Simulation summary

| Crystal | Space group | Theory | Remark | Computed band gap [eV] | measured |
|---|---|---|---|---|---|
| Ag$_{2}$CdSiSeS$_{3}$ | Pmn2$_{1}$ | HSE06 | - | 1.90 | - |
| rock-salt rubidium iodide | Fm$\bar{3}$m | HSE06 | - | 4.91 | band gap = 6.1 eV (rocksalt) |
| SrTb$_{2}$O$_{4}$ | Pnma | r2SCAN | 4f levels left out | 4.17 | - |
| BaPtBi | Pnma | r²SCAN+rVV10 | - | 0.00 | - |
| ErSiH | Cmcm | HSE06 | 4f levels left out | 0.00 | - |
| PdSc16W15N48 | P1 | HSE06 | - | 1.56 | - |
| Na$_{2}$P$_{2}$S$_{6}$ | P2$_{1}$/m | HSE06 | - | 3.16 | - |
| AgZn2GaO4 | I-42m | DD-RSH-CAM with spin-orbit coupling | - | 2.67 | - |
| wolframite-type ScTaO4 | P2/c | PBE0 | - | 6.61 | - |
| BZBP | Pmn2$_{1}$ | HSE06 | - | 6.86 | - |
| lithium hexafluorosilicate | P321 | GW (G0W0 from r²SCAN) | - | 14.45 | - |
| Ag6CdCl8 | Fm-3m | HSE06 | - | 2.59 | - |
| α-gallium germanium telluride | - | DD-r²SCANH with spin-orbit coupling | - | 0.86 | - |
| lithium niobite (LiNbO$_{2}$) | - | QSGW | - | 2.72 | - |
| ScTa2S6 | P-31m | r²SCAN+rVV10 | - | 0.00 | - |
| Sr2GaSbO6 | I4/m | DD-r²SCANH with spin-orbit coupling | - | 4.45 | band gap = 3.83 eV (B-site ordered tetragonal double perovskite, powder, 300 K, diffuse reflectance) |
| Mg$_{2}$CdO$_{3}$ | P$\bar{3}$m1 | HSE06 | - | 3.66 | - |
| HfMoO4 | P21/c | HSE06 | - | 0.00 | - |
| Bi$_{3}$InS$_{6}$ | P2$_{1}$/m | HSE06 | - | 1.84 | - |
| Sr$_{8}$Al$_{12}$PoO$_{24}$Se | P$\bar{4}$3m | HSE06 | - | 3.57 | - |
| NaSrSnNbO$_{6}$ | F$\bar{4}$3m | HSE06 | - | 5.03 | - |
| MgIn2GeN4 | I-42m | HSE06 | - | 1.98 | - |
| Cs$_{24}$LaPr$_{7}$O$_{24}$ | Cm | r²SCAN0 | 4f levels left out | 4.06 | - |
| HfTa2N4 | Cmcm | r2SCAN | - | 0.00 | - |